| compound | symmetry | system | theory | remark | result | measured |
|---|---|---|---|---|---|---|
| Eu$_{2}$AmTaO$_{6}$ | P2$_{1}$/c | europium-151 Mössbauer spectra | r2SCAN meta-GGA | - | chemical isomer shift of europium with respect to EuF$_{3}$ -10.0 mm/s; europium nuclear quadrupole coupling e²Qq -15.46 mm/s; EFG V$_{zz}$ (Eu) -12.3 ×10²¹ V/m²; EFG asymmetry parameter η at the Eu site 0.91 | - |
| RbCoNbSe$_{3}$ | P2$_{1}$/m | - | r2SCAN meta-GGA | - | magnitude of the Co quadrupole coupling constant 49.3 MHz; highest-frequency Co NQR line 9.72 MHz; EFG V$_{zz}$ (Nb) -6.67 ×10²¹ V/m²; EFG asymmetry parameter η at the Nb site 0.24; magnitude of the Nb quadrupole coupling constant 51.6 MHz; highest-frequency Nb NQR line 8.56 MHz | - |
| SrGa4 | I4/mmm | - | r2SCAN meta-GGA | - | volume 20.9 Å³/atom | volume = 21.22 Å³/atom (120 K, diffraction) |
| Y$_{3}$RhIr$_{2}$Zn$_{2}$Sn | Amm2 | - | r2SCAN meta-GGA | - | mean net atomic charge of Y from Bader analysis 1.70 e; mean net atomic charge of Rh from Bader analysis -1.28 e; mean net atomic charge of Ir from Bader analysis -1.90 e; mean net atomic charge of Zn from Bader analysis -0.06 e; mean net atomic charge of Sn from Bader analysis 0.08 e | - |
| Ca2Pd4AlSn3 | P-4m2 | - | r2SCAN meta-GGA | - | ħω_p (intraband, unscreened) 5.19 eV; unscreened plasma energy (minimum over polarisation directions) 4.26 eV; ħω of the lowest plasmon 12.50 eV; −ε′/ε″ (633 nm) 0.80; solar energy absorption of an opaque layer 31 %; luminous transmittance T$_{lum}$ for a 10 nm thin film 40 % | - |
| YSc$_{5}$Mg$_{6}$ | Immm | - | r2SCAN meta-GGA | - | EFG V$_{zz}$ (Y) -0.63 ×10²¹ V/m²; EFG asymmetry parameter η at the Y site 0.40 | - |
| C15 HoPt$_{2}$ | - | - | r2SCAN meta-GGA | metallic, and in good metals electrons carry most of the heat | B/G 2.24; longitudinal acoustic velocity 4.19 km/s; transverse sound velocity 2.21 km/s; Debye-averaged speed of sound 2.47 km/s; Debye temperature θ$_{D}$ 279 K; κ$_{min}$ 0.69 W/(m·K) | - |
| GdFe2AsN | Cmcm | - | r2SCAN meta-GGA | - | E$_{form}$ -0.79 eV/atom | - |
| C$_{3}$H$_{5}$BrCuN$_{3}$S | P2$_{1}$/c | - | r2SCAN+rVV10 | - | single-crystal elastic constant C46 0.2 GPa | - |
| Sr4Ir2In3 | C2/m | - | r2SCAN meta-GGA | - | Fermi-level density of states g(E$_{F}$) in the presence of SOC 0.57 per eV per atom | - |
| Pd$_{5}$Sn$_{3}$ | Cmmm | - | r2SCAN meta-GGA | - | volume-specific absorption cross-section σ$_{abs}$/V of a small sphere in H₂O (400–700 nm) 22 μm²/μm³; volume-specific absorption cross-section σ$_{abs}$/V of a small sphere in H₂O (700–1350 nm) 5.7 μm²/μm³ | - |
| Ra2UTiO6 | I4/mmm | - | r2SCAN+U | - | 2p orbital population per O atom (occupied states) 5.0; band center ε_2p − E$_{VBM}$ of occupied O states -4.02 eV | - |